Computed values

NTi, +2.4% biaxial strain in the (111) plane | LAK | calculated bandgap energy 0.0 eV [experiment: unstrained NTi (rock-salt (B1), Fm-3m): band gap 0 eV (a metal, no gap)]
AuCs5O2Se (P4/mmm), on the lattice of Cs5AuO2Te | GW (G₀W₀@HSE06) | calculated bandgap energy 2.4 eV
As3ScSe6 (R3m) | HSE06+D3(BJ) | E_f -0.6 eV/atom
CaCl2I2Pb (P-1) | rVV10 | mass density 4.420 g/cm3 | mean nearest-neighbour distance 2.918 Å | lattice parameter a 6.991 Å | b 8.730 Å | unit-cell edge length c 8.813 Å | mean bond length between the Ca site and its 5 nearest neighbours 2.916 Å
InSbTe2 (R-3m) | PET-OMAD-S (machine-learned potential) | atomic volume 31 Å^3/atom
AgAlY (P-62m), on the lattice of YCuAl | rev-vdW-DF2 | density of states N(E) averaged over approximately E_F ± 0.2 eV 0.455 states/eV per atom
Au3Ag (P-6m2) | r²SCAN+rVV10 | density of states N(E) averaged over approximately E_F ± 0.2 eV 0.274 states/eV per atom | ⟨v_F⟩ 13.27 10⁵ m/s
CGe3Sn6 (R3m), at 3 GPa | LDA | atomic volume 25 Å^3/atom
MgPt3 (Cmmm) | HSEsol+SOC | calculated bandgap energy 0.0 eV
ordered In1.5Ga0.5NAs (Cm), -1% biaxial strain in the (010) plane | r2SCAN | atomic volume 20 Å^3/atom
TiO3 (P6322), on the lattice of IrO3 | r2SCAN (remark: doubtful) | largest local magnetic moment (spin contribution) 0.691 Bohr magnetons
KRbLaSbSe4 (P2/m) | PBEsol | ⟨ε_∞⟩ 7.356 | isotropically averaged refractive index n(λ → ∞) 2.712 | lowest q = 0 optical phonon frequency ν_opt (minus sign if imaginary) 13.08 cm^-1
BrI2La (Cmcm) | HSE06+D3 | lowest q = 0 optical phonon frequency ν_opt (minus sign if imaginary) 44.72 cm^-1
CoCr4MnSe8 (F-43m) | MACE-MPA-0 (machine-learned potential) (remark: not the ground state; without LO-TO splitting) | maximum zone-center phonon frequency (no LO-TO splitting) 258 cm^-1
C6Ge5Pb3 (Cm) | HSE06 | density of states N(E) averaged over approximately E_F ± 0.4 eV 0.164 states/eV per atom
Sr3Ca3Ag4Zn2 (C2/m) | HSE12 | calculated bandgap energy 0.0 eV
AuLaSb (P6_3mc) | LDA | atomic volume 26 Å^3/atom [experiment: AuLaSb (P63/mmc): volume 26.13 Å³/atom (295 K, diffraction)]
GeS2 (P42/mnm) | HSE12s | atomic volume 20 Å^3/atom [experiment: GeS2 (I-42d): volume 22.88 Å³/atom (diffraction)]
YSc2InN (P4/mmm) | HSE12 | lowest q = 0 optical phonon frequency ν_opt (minus sign if imaginary) 115.0 cm^-1
ordered PbGe0.25Sn0.75 (P-43m) | SCAN (remark: doubtful: it includes the strain energy of another functional's geometry) | E_f 0.1 eV/atom
AlSiSrZn2 (Imm2), on the lattice of CaZn2AlSi | PBEsol | density of states N(E) averaged over approximately E_F ± 0.2 eV 0.196 states/eV per atom | unscreened plasma energy averaged over polarisation directions 4.415 eV | mean ρ_0 × λ over crystal directions 22.00 10⁻¹⁶ Ω m²
B6N5P (Pmm2) | SevenNet-0 (machine-learned potential) (remark: without LO-TO splitting) | maximum zone-center phonon frequency (no LO-TO splitting) 1072 cm^-1
GaZn3 (R-3m) | PBEsol | phonon-limited basal-plane resistivity at 300 K 6.118 μΩ·cm | phonon resistivity ρ_ph parallel to c at T = 300 K 8.937 μΩ·cm | electron-phonon coupling strength λ 0.663 | conduction-electron mean free path at 300 K 10.15 nm
LaGaOSeS (P21/m) | HSE06 | bulk modulus 78 GPa